Calculated properties

Formula; Space group; System; Functional; Remark; Result; expt.
AlGaO3; #155; point defect V_O^0 (site 2 of 2), 40-atom simulation cell; HSE06 hybrid DFT; -; "theoretical widest DOS gap near the Fermi level E_F 4.300 eV; theoretical E_gap (HOMO-LUMO) 4.300 eV"; AlGaO3 (alloy, R-3c): band gap 6.45 eV (film, XPS energy-loss onset)
Na2Cd3Se4; P-43m; -; GGA-PBEsol; -; E_f -0.67 eV/atom; -
Hf4C3N; #65; point defect B_N, 1 out of 4; GGA-PBEsol; -; density of states within about 0.4 eV of the Fermi energy 0.161 states/eV per atom; -
SnSi3O8; #47; point defect Ag_Si (site 1 of 3), 1 out of 9; DFT-LDA; doubtful: the moment doesn't fit the electron count, so bands are partly filled on this k-mesh; "total spin moment per cell 0.870 μ_B; largest on-site spin moment 0.298 μ_B"; -
Si4H; -; 2D sheet; HSE06@PBE; -; theoretical minimum direct band gap 2.379 eV; -
alumotantite (TaAlO4); -; (010)-oriented surface, thickness t = 16.9 Å; GGA-PBEsol; -; specific surface energy 1.39 J m⁻²; -
Pb2Ge2TeSe3; #8; -; GGA-PBE; -; "hole effective mass (harmonic mean over directions) 0.367 m₀; highest phonon frequency at q = 0 for the cell used in the calculation 176.9 cm⁻¹"; -
CsScMoWO8; P3m1; -; GGA-PBE; -; atomic volume 21.1 Å³/atom; -
rock-salt LiBr; Fm-3m; -; GGA-PBE; -; atomic volume 20.9 Å³/atom; volume 20.81 Å³/atom (diffraction)
CrNbSe2S2; -; sheet; HSEsol; -; net magnetization 0.48 μB/atom; -
GaInPSb(11-20) surface; #156; thickness t = 8.4 Å; GGA-PBEsol; -; specific surface energy 0.50 J m⁻²; -
In2GaSb3; P3m1; -; GGA-PBE; -; theoretical bandgap energy 0.00 eV; -
TiS2; #164; -; PBE+D3(BJ); -; atomic volume 17.9 Å³/atom; volume 18.96 Å³/atom (diffraction)
NiCoSi4; #166; point defect Ni_i^0, pure-element reservoirs, 24-atom supercell; GGA-PBEsol; -; formation energy 0.51 eV; -
InYN2(001) surface; #141; thickness t = 4.6 Å; LAK; -; IP 3.74 eV; -
Cs2SnBrCl5; I4mm; (100) surface, 11.1 Å film; GGA-PBEsol; -; IP 6.99 eV; -
Mg3P2; #164; -; PBE+D3; doubtful: it includes the strain energy of another functional's geometry; E_f -0.71 eV/atom; Mg3P2 (cubic, Ia-3): formation enthalpy -466 kJ/mol
Pb3SiSn4; #8; -; vdW-DF-C09; -; atomic volume 35.9 Å³/atom; -
romarchite (SnO); -; point defect Sn_i^0, Sn-rich environment, 32 atoms per supercell; PBE+D3(BJ); -; formation energy 3.81 eV; -
Ti2NbAl9; P-1; -; r2SCAN meta-GGA; -; "unit-cell edge length a 5.072 Å; unit cell dimension b 5.404 Å; c-axis length 7.408 Å"; -
CrPAs; C2/m; -; SevenNet-0 (machine-learned potential); doubtful: it relaxed to a cell whose proportions differ from the given one's by over 8%; atomic volume 14.3 Å³/atom; -
SnGe7; #38; point defect Al_Sn, 1 out of 4; GGA-PBE; -; density of states within about 0.4 eV of the Fermi energy 0.121 states/eV per atom; -
NiPdSi2(010) surface; #11; thickness t = 10.2 Å; GGA-PBE; doubtful: it includes the strain energy of another functional's geometry; specific surface energy 1.62 J m⁻²; -
Tl3AsSeS2; #8; -; PET-MAD-S 1.6 (machine-learned potential); -; E_f -0.41 eV/atom; -
Pd2LaSb2(100) surface; #129; thickness t = 4.6 Å; GGA-PBEsol; -; WF 4.31 eV; -
NbAs2(110) surface; #139; thickness t = 9.6 Å; GGA-PBEsol; -; specific surface energy 0.89 J m⁻²; -
Ga2AlP3; Cm; neutral Ga vacancy, 30-atom cell; PBEsol+D3; doubtful: the moment doesn't fit the electron count, so bands are partly filled on this k-mesh; "total spin moment per cell 1.416 μ_B; largest on-site spin moment 0.166 μ_B"; -
Ga2PAs; P3m1; -; GGA-PBEsol; -; theoretical bandgap energy 0.74 eV; GaP0.5As0.5 (alloy, F-43m): band gap 2.05 eV
Al4SbAs3; P-43m; neutral Al-on-As antisite, 32-atom cell, from the pure elements; r2SCAN meta-GGA; doubtful: it includes the strain energy of another functional's geometry; formation energy 3.49 eV; -
cotunnite-type BaCl2(001) surface; -; thickness t = 9.4 Å; rev-vdW-DF2; -; conduction band minimum below the vacuum level 2.04 eV; -
Al2Pd3; I4/mmm; (110) surface, 6.5 Å film; r2SCAN meta-GGA; doubtful: it includes the strain energy of another functional's geometry; specific surface energy 1.47 J m⁻²; -
half-Heusler NiMnSb; F-43m; (110) surface, 10.3 Å film; DFT-LDA; -; "density of states within about 0.2 eV of the Fermi energy 0.354 states/eV per atom; electron spin polarization in an energy window around E_F 66.10 %; largest on-site spin moment 4.140 μ_B"; -